DFT results

Q: What does PBE+D3 give for tetragonal ordered NaAgSe0.5Te0.5 (space group P4mm, #99)?
A: The ΔHf is -0.60 eV per atom.

Task: estimate the PBE+U result for Na2Cr6O13 (space group C2/m).
Answer: ΔHf -1.97 eV per atom

Task: estimate the rVV10 result for rhombohedral SnI2 (space group R-3m, #166).
Answer: ΔHf -0.88 eV per atom
Experiment gives SnI2 (C2/m) a formation enthalpy of -144 kJ/mol (at 298 K, from heats of solution).

Q: What does revTPSS give for hexagonal ZnMgNF (space group P-6m2, #187) (remark: doubtful: it includes the strain energy of another functional's geometry)?
A: The ΔHf is -1.22 eV per atom.

Q: What does SevenNet-l3i5 (machine-learned potential) give for CdHg3Zn2O6 (space group P3m1)?
A: The ΔHf is -0.68 eV per atom.

Q: What does DFT-PBE give for hexagonal Mn5Cr3Ta4 (space group P-6m2, #187)?
A: The ΔHf is -0.17 eV per atom.

Q: What does MACE-MPA-0 (machine-learned potential) give for monoclinic SnO2 (space group P2_1, #4) (remark: doubtful: it relaxed to a cell whose proportions differ from the given one's by over 8%)?
A: The ΔHf is -1.46 eV per atom.
When SnO2 (tetragonal, P42/mnm) is measured, the formation enthalpy is -577.6 kJ/mol, or -1.995 eV/atom (298.15 K).

Q: What does PET-OMat-S (machine-learned potential) give for tetragonal Fe2Ni (space group I4/mmm, #139)?
A: The ΔHf is -0.02 eV per atom.

Q: What does DFT-PBEsol give for trigonal CuAg2Ir3 (space group P3m1, #156) (remark: doubtful: it includes the strain energy of another functional's geometry)?
A: The ΔHf is 0.23 eV per atom.

Q: What does PET-OMat-S (machine-learned potential) give for cubic Ir4GdMg (space group F-43m, #216)?
A: The ΔHf is -0.52 eV per atom.

Q: What does PBE+U give for rhombohedral ZnFe3Rb4F12 (space group R-3m, #166)?
A: The ΔHf is -2.77 eV per atom.

Task: estimate the rVV10 result for SnGeTe2 (space group P4mm).
Answer: ΔHf 0.02 eV per atom

Q: What does SevenNet-l3i5 (machine-learned potential) give for rhombohedral BiSr6Na2SbO12 (space group R-3, #148)?
A: The ΔHf is -2.24 eV per atom.

Task: estimate the DFT (LDA) result for trigonal ScGe2SbTe5 (space group P3m1, #156).
Answer: ΔHf -0.41 eV per atom

Task: estimate the DFT-PBEsol result for tetragonal ordered In0.5Sc0.5N (space group P-4m2, #115).
Answer: ΔHf -0.88 eV per atom

Task: estimate the DFT (LDA) result for orthorhombic TiZrN (space group Pmn2_1, #31) (remark: doubtful: it includes the strain energy of another functional's geometry).
Answer: ΔHf -1.68 eV per atom

Task: estimate the DFT-PBEsol result for cubic SnWNiBaO6 (space group F-43m, #216).
Answer: ΔHf -1.90 eV per atom

Task: estimate the PET-OMat-S (machine-learned potential) result for rhombohedral GaInSe2Te (space group R3m, #160) (remark: doubtful: it includes the strain energy of another functional's geometry).
Answer: ΔHf -0.34 eV per atom

Q: What does DFT-PBEsol give for rhombohedral In2NAs (space group R3m, #160)?
A: The ΔHf is 0.12 eV per atom.

Task: estimate the MACE-MPA-0+D3(BJ) (machine-learned potential) result for greenockite (CdS).
Answer: ΔHf -0.68 eV per atom
Experimentally, it has a formation enthalpy of -34.5 kcal/mol (α, wurtzite, 298 K).

Q: What does revPBE+D3(BJ) give for trigonal ordered AlSe0.5S0.5 (space group P-3m1, #164)?
A: The ΔHf is -0.79 eV per atom.

Q: What does PET-OMAD-S (machine-learned potential) give for tetragonal InSc2YN4 (space group I4/mmm, #139)?
A: The ΔHf is -1.39 eV per atom.

Task: estimate the DFT-PBE result for tetragonal InBiO2S (space group I4mm, #107).
Answer: ΔHf -0.92 eV per atom

Q: What does optB88-vdW give for monoclinic ordered PdGe0.25Si0.75 (space group P2_1, #4)?
A: The ΔHf is -0.41 eV per atom.